Simulation summary

BaCoGd₂O₅ (Immm) | PBE | maximum atomic magnetic moment μ_max 6.79 μB | magnetic polarization J 0.00 T | absolute spin polarisation at the Fermi level 0.0 % | energy of the lowest non-ferromagnetic order relative to the ferromagnetic state -11 meV per magnetic atom
BCoFe₃Gd (P6/mmm) | r²SCAN | maximum atomic magnetic moment μ_max 7.32 μB | magnetic polarization J 0.15 T | absolute spin polarisation at the Fermi level 30 % | energy of the lowest non-ferromagnetic order relative to the ferromagnetic state -83 meV per magnetic atom
AlBeMn₂ (P4/mmm) | r²SCAN | maximum atomic magnetic moment μ_max 2.87 μB | magnetic polarization J 1.40 T | absolute spin polarisation at the Fermi level 49 % | energy of the lowest non-ferromagnetic order relative to the ferromagnetic state 25 meV per magnetic atom
O'3-sodium nickel oxide (C2/m) | r2SCAN+U | maximum atomic magnetic moment μ_max 0.99 μB | energy of the lowest non-ferromagnetic order relative to the ferromagnetic state -4.3 meV per magnetic atom [lab value: ordered moment = 1 μB (monoclinic Jahn-Teller distorted layered structure, powder, for Ni, neutron diffraction)]
F₆HgMn (R3̄) | PBE | maximum atomic magnetic moment μ_max 2.38 μB | magnetic polarization J 0.30 T | energy of the lowest non-ferromagnetic order relative to the ferromagnetic state 1 meV per magnetic atom
BGd₃O₆ (Cmc2₁) | PBE | maximum atomic magnetic moment μ_max 6.77 μB | magnetic polarization J 0.00 T | energy of the lowest non-ferromagnetic order relative to the ferromagnetic state -7 meV per magnetic atom
double perovskite Ba2MnMoO6 (Fm-3m) | r2SCAN+U | maximum atomic magnetic moment μ_max 4.22 μB | magnetic polarization J 0.00 T | energy of the lowest non-ferromagnetic order relative to the ferromagnetic state -12 meV per magnetic atom [lab value: ordered moment = 4.04 μB (cubic rock-salt-ordered double perovskite, powder, for Mn, neutron diffraction)]
IrMnRh (P4mm) | r²SCAN | maximum atomic magnetic moment μ_max 3.53 μB | magnetic polarization J 0.00 T | absolute spin polarisation at the Fermi level 0.0 % | energy of the lowest non-ferromagnetic order relative to the ferromagnetic state -341 meV per magnetic atom
AuCs₂NiO₄ (Amm2) | r2SCAN+U | maximum atomic magnetic moment μ_max 0.83 μB | magnetic polarization J 0.00 T | energy of the lowest non-ferromagnetic order relative to the ferromagnetic state -2 meV per magnetic atom
UZr2TaC4 (R3m) | r²SCAN | maximum atomic magnetic moment μ_max 1.18 μB | magnetic polarization J 0.17 T | absolute spin polarisation at the Fermi level 52 % | energy of the lowest non-ferromagnetic order relative to the ferromagnetic state 6 meV per magnetic atom
potassium ferrate(V) (Pnma) | r2SCANh | maximum atomic magnetic moment μ_max 2.14 μB | magnetic polarization J 0.00 T | energy of the lowest non-ferromagnetic order relative to the ferromagnetic state -1 meV per magnetic atom
Fe2O3 (Cm) | r2SCAN+U | maximum atomic magnetic moment μ_max 3.91 μB | magnetic polarization J 0.53 T | energy of the lowest non-ferromagnetic order relative to the ferromagnetic state -245 meV per magnetic atom [lab value: Fe2O3 (α, corundum, R-3c): ordered moment = 5 μB (for Fe); Fe2O3 (γ, cubic spinel structure, Fd-3m): saturation magnetisation = 0.503 T (powder)]
FeO₃Sb (C2/c) | r²SCAN | maximum atomic magnetic moment μ_max 3.50 μB | magnetic polarization J 0.00 T | energy of the lowest non-ferromagnetic order relative to the ferromagnetic state -350 meV per magnetic atom
Cl₆MnV₂ (Pnn2) | r2SCAN+U+rVV10 | maximum atomic magnetic moment μ_max 4.50 μB | magnetic polarization J 0.30 T | energy of the lowest non-ferromagnetic order relative to the ferromagnetic state -87 meV per magnetic atom
Fe6Si2P (P-62m) | PBE | maximum atomic magnetic moment μ_max 2.23 μB | magnetic polarization J 1.27 T | absolute spin polarisation at the Fermi level 73 % | energy of the lowest non-ferromagnetic order relative to the ferromagnetic state 78.9 meV per magnetic atom
Cs2CrTiCl6 (C2/m) | r2SCAN+U (remark: the magnetic order is undecided) | maximum atomic magnetic moment μ_max 3.43 μB | magnetic polarization J 0.00 T | energy of the lowest non-ferromagnetic order relative to the ferromagnetic state -87.1 meV per magnetic atom
Cr₄Sb₄TeZn (R3m) | r²SCAN (remark: the magnetic order is undecided) | maximum atomic magnetic moment μ_max 3.39 μB | absolute spin polarisation at the Fermi level 70 %
Co₂Ge₂La (I4/mmm) | r²SCAN | maximum atomic magnetic moment μ_max 1.10 μB | magnetic polarization J 0.00 T | absolute spin polarisation at the Fermi level 0.0 % | energy of the lowest non-ferromagnetic order relative to the ferromagnetic state -24 meV per magnetic atom
AsMnPd (F4̄3m) | r²SCAN | maximum atomic magnetic moment μ_max 4.10 μB | magnetic polarization J 0.92 T | absolute spin polarisation at the Fermi level 49 % | energy of the lowest non-ferromagnetic order relative to the ferromagnetic state 113 meV per magnetic atom
AgBaF₄ (I4/mcm) | PBE | maximum atomic magnetic moment μ_max 0.52 μB | magnetic polarization J 0.00 T | energy of the lowest non-ferromagnetic order relative to the ferromagnetic state -4 meV per magnetic atom
H₂NiO₄Sn (P2₁/c) | r2SCAN+rVV10 | maximum atomic magnetic moment μ_max 1.65 μB | magnetic polarization J 0.00 T | energy of the lowest non-ferromagnetic order relative to the ferromagnetic state -19.6 meV per magnetic atom
Co₄NaS₅ (P6̄m2) | r²SCAN | maximum atomic magnetic moment μ_max 2.05 μB | magnetic polarization J 0.00 T | absolute spin polarisation at the Fermi level 0.0 %
L10 FeNi (P4/mmm) | r²SCAN | maximum atomic magnetic moment μ_max 2.95 μB | magnetic polarization J 1.84 T | absolute spin polarisation at the Fermi level 55 % | energy of the lowest non-ferromagnetic order relative to the ferromagnetic state 137 meV per magnetic atom [lab value: FeNi (Fm-3m): saturation magnetisation = 1.6 T (300 K, saturation flux density, quasi-static); FeNi (alloy, Fm-3m): ordered moment = 2.6 μB (for Fe, neutron diffuse scattering)]
AsIrV (Pnma) | r²SCAN | maximum atomic magnetic moment μ_max 2.01 μB | magnetic polarization J 0.00 T | energy of the lowest non-ferromagnetic order relative to the ferromagnetic state -193 meV per magnetic atom